Simulation summary

Fe₃Mn₂ (I4/mmm) by PBEsol+SOC -> magnetic moment 1.62 μ_B/atom
FeBiO (R3̄m) by SevenNet-0 (machine-learned potential) (remark: without LO-TO splitting) -> highest optical phonon frequency at Γ 371 cm-1
CoRh₃Cu₄Al₈ (Imm2) by DFT (r2SCAN) -> lattice parameter along the a axis 5.052 Å, b-axis lattice constant 8.017 Å, lattice constant c 10.21 Å, mass density 6.727 g cm⁻³, average distance from each atom to its closest neighbor 2.516 Å, shortest Cu–neighbor distance in the first coordination shell 2.510 Å
Cu₂CrSe₄ (C2) by rev-vdW-DF2 -> V/N 21.2 A^3/atom
C6H7NSe3 (P21/m) by HSE06+D3 -> average distance from the Se site to its first coordination shell 1.849 Å
TaPtSi (Pnma), -0.75% isotropic strain within the (001) plane by HSE12 -> calculated band-gap energy 0.00 eV
MgCd₂Cl₆ (C2/m) by hybrid DFT (HSE06) -> electron band mass 0.41 m0
CuNb (Pm3̄m) by DFT (PBEsol) (remark: without LO-TO splitting) -> highest optical phonon frequency at Γ 163 cm-1
Cd₅Zn₂Se₇ (R3m) by Stillinger-Weber (force field) -> Hill-averaged shear modulus GH 30.17 GPa, E_VRH 76.99 GPa, elastic stiffness constant C11 106.4 GPa, elastic stiffness constant C12 38.84 GPa, elastic stiffness constant C13 32.37 GPa, elastic stiffness constant C33 96.73 GPa
Ti₃PtS₆Se₂ (P3m1), with the lattice vectors of Sn₃PtS₆Se₂ by r²SCAN+rVV10 -> calculated band-gap energy 0.34 eV
SrCaMg2Ag4 (Pmm2), +2.4% biaxial strain in the (010) plane by PET-MAD-S 1.6 (machine-learned potential) -> V/N 25.3 A^3/atom
Mg3BN3 (P4/mmm), +2% biaxial strain in the (001) plane, other dimensions held by hybrid DFT (HSE06) -> calculated band-gap energy 1.18 eV
IrRh₅Al₈ (P2/m), +1.5% isotropic strain within the (001) plane by SCAN -> density of states N(E) averaged over approximately EF ± 0.4 eV 0.413 states/eV per atom
rock-salt plutonium antimonide, +2.25% isotropic strain within the (001) plane by DFT-LDA -> magnetic moment 2.51 μ_B/atom; vs experiment: unstrained PuSb (Fm-3m): saturation moment per atom 0.335 μB (magnetization along the easy [100] axis)
RbMg₄Sb₃ (P4/mmm), +0.5% strain applied along the [001] axis by AM05 -> hole effective mass (harmonic mean over directions) 0.548 m0, E(ε) − E(0) 0.064 meV per atom, σ (uniaxial, tension positive) 0.143 GPa
Pb₃GeS₄ (Pmn2₁) by DFT (r2SCAN) -> hole effective mass (harmonic mean over directions) 0.684 m0